When ScCuCl4 (I-4) is calculated with PET-OMAD-S (machine-learned potential), the volume is 26.5 Å^3/atom. In experiments on Ba2CuTeO6 (I4/m), the volume is 13.50 Å³/atom (diffraction). We ran SevenNet-l3i5 (machine-learned potential) on Ba2CuTeO6 (I4/mmm) and found that its volume is 14.3 Å^3/atom. We ran PBEsol on Ag2GeTe2S (Cmc21) (at 2 GPa) and found that its volume is 26.0 Å^3/atom. We ran PET-OMat-S (machine-learned potential) on VZnCaO4 (Imma) and found that its volume is 12.8 Å^3/atom. We ran HSE06 on TaRhCo (P63/mmc) and found that its volume is 13.5 Å^3/atom. We ran PBEsol on Tl2Al2SSe3 (P3m1) and found that its volume is 22.3 Å^3/atom. When monoclinic AlNbO4 (C2/m) (-2% biaxial strain in the (001) plane) is calculated with SOGGA, the volume is 11.4 Å^3/atom. We ran Stillinger-Weber (force field) on Hg3SSeTe (Imm2) and found that its volume is 28.8 Å^3/atom. When BaLiAs (P63/mmc) is calculated with PET-MAD-S 1.6 (machine-learned potential), the volume is 27.2 Å^3/atom. We ran MACE-MPA-0 (machine-learned potential) on NiReNb10 (I4/mmm) and found that its volume is 17.3 Å^3/atom. In experiments on unstrained TaSe2 (P63/mmc), the volume is 21.67 Å³/atom (diffraction). When 1T-tantalum diselenide (-0.8% strain applied along the [11-20] axis) is calculated with BEEF-vdW, the volume is 23.5 Å^3/atom. When GdSiO (C2/m) (-2% strain applied along the [11-20] axis) is calculated with r2SCAN, the volume is 17.6 Å^3/atom.